## Nb5CuAl4 (space group P4/mmm)
DFT (PBEsol) results
density of states within about 0.2 eV of the Fermi level: 0.595 states/eV per atom

## ordered CGe0.5Si0.5 (space group #160), P = 8 GPa
GFN1-xTB (tight binding) results
density of states within about 0.2 eV of the Fermi level: 0.329 states/eV per atom

## CeRu2As2 (space group #139), under biaxial strain of -1% in the (001) plane
DFT-LDA results
density of states within about 0.2 eV of the Fermi level: 1.423 states/eV per atom
spin polarisation near the Fermi level: 30.81 %
largest spin moment on one atom: 0.319 μB

## Ta3NbW2Ag2 (space group #25), P = 3 GPa
r²SCAN+SOC results
density of states within about 0.2 eV of the Fermi level: 0.779 states/eV per atom

## TiCo (space group #221), under biaxial strain of -1% in the (110) plane
BEEF-vdW results
density of states within about 0.2 eV of the Fermi level: 0.958 states/eV per atom
mean Fermi velocity: 3.341 10⁵ m/s
spin polarisation near the Fermi level: 43.40 %
largest spin moment on one atom: 0.961 μB
energy relative to the unstrained cell: 2.455 meV/atom
mean in-plane stress, positive in tension: -2.641 GPa

## ordered Zr0.25Hf0.75N (space group #65), in the ZrTi3N4 lattice
DFT (PBEsol) results
density of states within about 0.2 eV of the Fermi level: 0.252 states/eV per atom

## Cr4CoRh (space group #216)
DFT-LDA results
density of states within about 0.2 eV of the Fermi level: 0.881 states/eV per atom

## TaCu8 (space group #139)
TM results
density of states within about 0.2 eV of the Fermi level: 0.385 states/eV per atom

## TiSi (space group Cmmm)
DFT (PBEsol) results
density of states within about 0.2 eV of the Fermi level: 0.537 states/eV per atom
mean Fermi velocity: 4.358 10⁵ m/s

## Hf3S4SeTe (space group #156), under biaxial strain of +0.8% in the (0001) plane
HSE06+D3(BJ) results
density of states within about 0.2 eV of the Fermi level: 0.144 states/eV per atom

## Ce2ZnNiN (space group #123)
DFT (PBEsol) results
density of states within about 0.2 eV of the Fermi level: 1.966 states/eV per atom
shear modulus (Hill average): 45.45 GPa
Young's modulus (Hill average): 119.1 GPa
elastic constant C11: 199.2 GPa
elastic constant C12: 44.87 GPa
elastic constant C13: 72.16 GPa

## UFe2P2 (space group #129)
optB86b-vdW results
density of states within about 0.2 eV of the Fermi level: 0.939 states/eV per atom
spin polarisation near the Fermi level: 44.13 %
largest spin moment on one atom: 0.381 μB

## SrNiCuSi (space group #186), +0.8% strain applied along the [11-20] axis
DFT (PBEsol) results
density of states within about 0.2 eV of the Fermi level: 0.449 states/eV per atom
energy relative to the unstrained cell: 0.499 meV/atom
uniaxial stress, positive in tension: 1.165 GPa

## CaLa2Zn6 (space group #191), -0.75% strain applied along the [0001] axis
DFT (PBEsol) results
density of states within about 0.2 eV of the Fermi level: 0.776 states/eV per atom

## Zr6RuRh (space group #139), under biaxial strain of -3.6% in the (001) plane
DFT (PBEsol) results
density of states within about 0.2 eV of the Fermi level: 0.939 states/eV per atom
energy relative to the unstrained cell: 29.68 meV/atom
mean in-plane stress, positive in tension: -6.376 GPa

## HfNi7 (space group #187), shear strain of +2.4% between the [1-100] and [0001] directions
DFT (PBEsol) results
density of states within about 0.2 eV of the Fermi level: 1.541 states/eV per atom
spin polarisation near the Fermi level: -42.78 %
largest spin moment on one atom: 0.322 μB
energy relative to the unstrained cell: 1.289 meV/atom
shear stress: 1.503 GPa

## Co2NiPd (space group P21/m), on the lattice of Co2NiCu
HSE12s results
remark: doubtful: the run may have ended in a false, metastable or unconverged electronic or spin state
density of states within about 0.2 eV of the Fermi level: 0.264 states/eV per atom
spin polarisation near the Fermi level: -24.76 %
largest spin moment on one atom: 2.341 μB

## EuCuAs (space group #129)
DFT (r2SCAN) results
density of states within about 0.2 eV of the Fermi level: 0.969 states/eV per atom
spin polarisation near the Fermi level: 95.32 %
largest spin moment on one atom: 6.510 μB
measured: EuCuAs (P63/mmc): ordered moment = 6.95 μB (for Eu, at 1.5 K, by neutron diffraction, on a powder)

## TmMn2Sn2 (space group I4/mmm)
hybrid DFT (HSE06) results
remark: doubtful: it relaxed to a cell whose proportions differ from the given one's by over 8%
density of states within about 0.2 eV of the Fermi level: 0.339 states/eV per atom
spin polarisation near the Fermi level: -49.04 %
largest spin moment on one atom: 4.347 μB

## MgCo6GaC2 (space group Fm-3m), -1.5% uniaxial strain along [111]
DFT (r2SCAN) results
density of states within about 0.2 eV of the Fermi level: 0.481 states/eV per atom
spin polarisation near the Fermi level: 26.91 %
largest spin moment on one atom: 0.959 μB

## orthorhombic CrB
DFT (PBEsol) results
density of states within about 0.2 eV of the Fermi level: 0.665 states/eV per atom
mean Fermi velocity: 3.416 10⁵ m/s

## Rb2Sc2Bi2Se (space group #139)
optB88-vdW results
density of states within about 0.2 eV of the Fermi level: 0.265 states/eV per atom

## MgTi2B6 (space group #191)
DFT (PBEsol) results
density of states within about 0.2 eV of the Fermi level: 0.202 states/eV per atom
shear modulus (Hill average): 220.3 GPa
Young's modulus (Hill average): 498.0 GPa
elastic constant C11: 591.3 GPa
elastic constant C12: 74.91 GPa
elastic constant C13: 73.77 GPa

## HfTaV2C4 (space group #12), +3% strain applied along the [100] axis
DFT (r2SCAN) results
remark: doubtful: the average over energy may be far from the value at the Fermi level itself, and can even change the other way
density of states within about 0.2 eV of the Fermi level: 0.405 states/eV per atom